Calculated properties

Ni2MnGa [Fm-3m] (+1.5% uniaxial strain along [111]) was studied in DFT (PBE), where its net magnetization equals 1.0 μ_B/atom. Measurements on unstrained Ni2MnGa (Fm-3m) find a saturation moment per atom of 1.05 μB.

hexagonal Pd2Co2GeSi [No. 187] was studied in r2SCAN meta-GGA (remark: not the ground state; doubtful), where its net magnetization equals 0.5 μ_B/atom.

CsCl-type cobalt monosilicide was studied in DFT-LDA, where its net magnetization equals 0.2 μ_B/atom.

tetrataenite (FeNi) (+1% isotropic strain within the (001) plane) was studied in DFT (PBEsol), where its net magnetization equals 1.6 μ_B/atom. In the lab, unstrained FeNi (alloy, Fm-3m) shows a saturation moment per atom of 1.64 μB (magnetic induction).

tetragonal KRuSn2O6 [No. 123] was studied in DFT (PBEsol), where its net magnetization equals 0.5 μ_B/atom.

rhombohedral HfCrNO [No. 160] was studied in DFT-LDA, where its net magnetization equals 0.3 μ_B/atom.

trigonal CoPtCu [No. 156] was studied in DFT (PBE), where its net magnetization equals 0.6 μ_B/atom.

monoclinic LiAg3Ir2O6 [No. 12] was studied in DFT (PBEsol), where its net magnetization equals 0.2 μ_B/atom.

Within DFT (PBEsol), cubic Ru3HgC [No. 221] (-2% uniaxial strain parallel to [110]) (remark: doubtful) is found to have a net magnetization of 0.0 μ_B/atom.

cubic FePdAgIn [No. 216] was studied in DFT (PBE), where its net magnetization equals 0.8 μ_B/atom.

Within DFT-LDA, orthorhombic TiTaN2O [No. 69] is found to have a net magnetization of 0.0 μ_B/atom.

Within r2SCAN meta-GGA, hexagonal V2SbTe [No. 187] (remark: not the ground state) is found to have a net magnetization of 1.0 μ_B/atom.

rhombohedral RuCo3Si4 [No. 146] (+3% isotropic strain within the (0001) plane) was studied in DFT (PBEsol), where its net magnetization equals 0.0 μ_B/atom.

monoclinic VPtTe4 [No. 10] was studied in DFT-LDA, where its net magnetization equals 0.3 μ_B/atom.

Within DFT (PBE), trigonal PdFe2Co [No. 156] is found to have a net magnetization of 1.8 μ_B/atom.

rock salt vanadium(II) oxide [No. 225] (+3% isotropic strain within the (110) plane) was studied in DFT-LDA, where its net magnetization equals 0.0 μ_B/atom.

Within r2SCAN meta-GGA, cubic BaFeO3 [No. 221] (FM state) is found to have a net magnetization of 0.8 μ_B/atom. Experimentally, BaFeO3 (cubic perovskite, Pm-3m) has a saturation moment per atom of 0.7 μB (powder, in a saturating field, magnetisation).

Within DFT (PBE), hexagonal Li8CoO6 [No. 185] (-1% uniaxial strain parallel to [0001]) (remark: doubtful) is found to have a net magnetization of 0.1 μ_B/atom.

cubic Mn (elemental manganese) [No. 229] was studied in WC (remark: not the ground state), where its net magnetization equals 0.7 μ_B/atom.

Within HSE06 hybrid DFT, NiAs-type chromium(II) telluride (under uniaxial strain of +2% in the [11-20] direction, other dimensions fixed) is found to have a net magnetization of 2.0 μ_B/atom. Measurements on unstrained CrTe (NiAs type, P63/mmc) find a saturation moment per atom of 1.15 μB.

Fe3Ge [Fm-3m] was studied in r2SCAN meta-GGA, where its net magnetization equals 1.7 μ_B/atom. Measurements on it find a saturation moment per atom of 1.323 μB (saturation magnetisation).

Within DFT (PBE), trigonal MnFePtCo9 [No. 156] (-2% isotropic strain within the (0001) plane) is found to have a net magnetization of 1.7 μ_B/atom.

Within DFT (PBEsol), CoPt2Ni [Pmmm] (+1.5% biaxial strain in the (100) plane) is found to have a net magnetization of 0.8 μ_B/atom.

K3MnF5 [P4/mbm] was studied in PBE+U, where its net magnetization equals 0.6 μ_B/atom.